{"compound": "tetragonal WMoO6", "space_group": "P4cc, No. 103", "method": "PBEsol", "cell length a [Å]": 5.197, "lattice constant c [Å]": 7.949}
{"compound": "trigonal Hf2ZrC3", "space_group": "P-3m1, No. 164", "method": "PBE", "cell length a [Å]": 3.301, "lattice constant c [Å]": 8.087}
{"compound": "tetragonal CaPd2Ge2", "space_group": "I4/mmm, No. 139", "system": "Pb_{Ge} center, 1 in 10", "method": "r2SCAN", "cell length a [Å]": 4.416, "lattice constant c [Å]": 10.00, "mean dopant-site bond length (CN = 5) [Å]": 2.776, "relative change in volume per atom [%]": 3.737}
{"compound": "LiTi3S6", "space_group": "P-3m1", "system": "Hf substituting for Ti (site 2 of 2), 1 in 9", "method": "PBE+D3(BJ)", "cell length a [Å]": 3.392, "lattice constant c [Å]": 17.21, "mean dopant-site bond length (CN = 6) [Å]": 2.496, "relative change in volume per atom [%]": 2.096}
{"compound": "trigonal Ga4N2PAs", "space_group": "P3m1, No. 156", "method": "PBE", "cell length a [Å]": 3.594, "lattice constant c [Å]": 11.92}
{"compound": "trigonal SnO2 (tin dioxide)", "space_group": "P3221, No. 154", "method": "PBE", "cell length a [Å]": 5.482, "lattice constant c [Å]": 6.383, "ρ [g/cm3]": 4.519, "average nearest-neighbor distance [Å]": 1.968, "separation of the closest pair of atoms [Å]": 1.968, "experimental value": "SnO2 (tetragonal, P42/mnm): density = 7 g/cm³"}
{"compound": "zinc-blende aluminum phosphide", "system": "Zn_{Al} center, 1 in 16", "method": "PBE", "cell length a [Å]": 5.504, "mean dopant-site bond length (CN = 4) [Å]": 2.386, "relative change in volume per atom [%]": -0.096}
{"compound": "orthorhombic Ag5PS4Cl2", "space_group": "Amm2, No. 38", "system": "Ge_{P} center, 1 in 4", "method": "PBEsol", "cell length a [Å]": 7.369, "length of lattice vector b [Å]": 11.08, "lattice constant c [Å]": 6.075, "mean dopant-site bond length (CN = 4) [Å]": 2.232, "relative change in volume per atom [%]": 0.675}
{"compound": "WMo7N8", "space_group": "Pmm2", "system": "Sn substituting for Mo (site 3 of 5), 1 in 14", "method": "r2SCAN", "cell length a [Å]": 2.851, "length of lattice vector b [Å]": 11.64, "lattice constant c [Å]": 4.939, "mean dopant-site bond length (CN = 6) [Å]": 2.390, "relative change in volume per atom [%]": 2.382}
{"compound": "Cu2ZnGeTe4", "space_group": "I-4", "system": "Al substituting for Zn, 1 in 5", "method": "r2SCAN", "cell length a [Å]": 6.039, "lattice constant c [Å]": 12.02, "mean dopant-site bond length (CN = 4) [Å]": 2.647, "relative change in volume per atom [%]": 0.739}
{"compound": "Sn2S2SeTe", "space_group": "P3m1", "system": "Al substituting for Sn (next to 3 S and 3 Se), 1 in 8", "method": "PBE+D3(BJ)", "cell length a [Å]": 3.756, "lattice constant c [Å]": 11.88, "mean dopant-site bond length (CN = 6) [Å]": 2.544, "relative change in volume per atom [%]": -3.350}
{"compound": "WMo3S5Se3", "space_group": "Pm", "system": "As substituting for Se (next to 3 Mo), 1 in 6", "method": "PBE+D3(BJ)", "cell length a [Å]": 5.547, "length of lattice vector b [Å]": 3.208, "lattice constant c [Å]": 12.16, "mean dopant-site bond length (CN = 3) [Å]": 2.535, "relative change in volume per atom [%]": -1.238}
{"compound": "NbWS3Te", "space_group": "P3m1", "method": "PBE+D3(BJ)", "cell length a [Å]": 3.228, "lattice constant c [Å]": 12.76}
{"compound": "W2C", "space_group": "P-31m", "method": "PBE", "cell length a [Å]": 5.253, "lattice constant c [Å]": 4.769, "experimental value": "a = 5.19, c = 4.724 Å (neutron powder diffraction)"}
{"compound": "CdH2O2", "system": "2D form", "method": "r2SCAN", "cell length a [Å]": 3.520, "thickness d from the bottommost to the topmost atom [Å]": 4.138}
{"compound": "TiZnGa2", "space_group": "P4/mmm", "method": "PBE", "cell length a [Å]": 3.975, "lattice constant c [Å]": 3.887}